We ran r2SCAN+D4 on BiZnO2Cl (P2_1/m) and found that its energy of formation is -1.49 eV/atom.

We ran DFT (r2SCAN) on CrB-type HfAl (Cmcm) and found that its energy of formation is -0.45 eV/atom. In experiments on it, the formation enthalpy is -79.79 kJ/mol, or -0.4135 eV/atom (direct synthesis calorimetry).

When Er2NiSn6 (Amm2) is calculated with DFT (r2SCAN), the energy of formation is -0.43 eV/atom.

When TlGePS (Pmn2_1) is calculated with r2SCAN+rVV10, the energy of formation is -0.23 eV/atom.

We ran r2SCAN+rVV10 on Mg2I3 (P-31m) and found that its energy of formation is -0.85 eV/atom.

When RbLiIn2O4 (R3m) is calculated with DFT (r2SCAN), the energy of formation is -1.82 eV/atom.

When simple hexagonal Sn (non-spin-polarized) is calculated with DFT (PBE), the energy of formation is 0.04 eV/atom. In experiments on Sn (grey, Fd-3m), the formation enthalpy is -2 kJ/mol (298 K).

When K2Ag2Ca3Br10 (C2/m) is calculated with r2SCAN+rVV10, the energy of formation is -1.79 eV/atom.

When LiMgPtSb (F-43m) is calculated with r2SCAN+rVV10, the energy of formation is -0.65 eV/atom.

We ran DFT (r2SCAN) on RhF2 (P2_1/c) and found that its energy of formation is -1.39 eV/atom.

We ran HSE06+D3 on AgCuI2 (P-3m1) and found that its energy of formation is -0.22 eV/atom.

We ran DFT (r2SCAN) on Ni9Cd2B9 (Cmcm) and found that its energy of formation is -0.20 eV/atom.

When RbHoO2 (R-3m) is calculated with DFT (r2SCAN), the energy of formation is -2.99 eV/atom.

We ran DFT (r2SCAN) on TcPd9CAs (Pmm2) and found that its energy of formation is -0.04 eV/atom.

We ran DFT (r2SCAN) on TiWB4 (Immm) and found that its energy of formation is -0.66 eV/atom.

When RhSbF8 (P-1) is calculated with r2SCAN+rVV10, the energy of formation is -2.18 eV/atom.

When CrCl2 (P2_1/c) is calculated with r2SCAN+rVV10, the energy of formation is -1.44 eV/atom. In the lab, CrCl2 (orthorhombic, Pnnm) shows a formation enthalpy of -94.5 kcal/mol (298 K).

When TbNiHg (Cmcm) is calculated with DFT (PBEsol), the energy of formation is -0.52 eV/atom.

When ScCoSb (Pnma) is calculated with DFT (r2SCAN), the energy of formation is -0.65 eV/atom.

When GdOCl (P-6m2) is calculated with DFT (r2SCAN), the energy of formation is -3.16 eV/atom. Experiment gives GdOCl (P4/nmm) a formation enthalpy of -994.6 kJ/mol (powder, 298 K, oxide melt drop solution calorimetry).

When Ho3Ir2Pt (P-3m1) is calculated with DFT (r2SCAN), the energy of formation is -1.08 eV/atom.

We ran DFT (PBE) on BaCa2Au3 (Cmcm) and found that its energy of formation is -0.77 eV/atom.

We ran DFT (r2SCAN) on Li2TiO3 (Cmc2_1) and found that its energy of formation is -2.80 eV/atom. In experiments on Li2TiO3 (C2/c), the formation enthalpy is -1670.7 kJ/mol (298.15 K).

When NaLuO2 (C2) is calculated with DFT (r2SCAN), the energy of formation is -3.04 eV/atom.

We ran DFT (r2SCAN) on LuCr2Si2 (I4/mmm) and found that its energy of formation is -0.52 eV/atom.

When KBa3SbO6 (R-3c) is calculated with DFT (r2SCAN), the energy of formation is -2.47 eV/atom.

When BiCdO2Br (Cmcm) is calculated with r2SCAN+rVV10, the energy of formation is -1.27 eV/atom.

When Ba2Se2S (Cc) is calculated with r2SCAN+rVV10, the energy of formation is -1.89 eV/atom.

We ran DFT (r2SCAN) on LaTi3SnBi3 (Fmmm) and found that its energy of formation is -0.52 eV/atom.

We ran vdW-DF-cx on WO2I2 (I4/mmm) and found that its energy of formation is -1.27 eV/atom.

When Na3AsS4 (Cmc2_1) is calculated with DFT (r2SCAN), the energy of formation is -0.93 eV/atom.

We ran DFT (r2SCAN) on Er3Pt2 (C2/m) and found that its energy of formation is -1.19 eV/atom.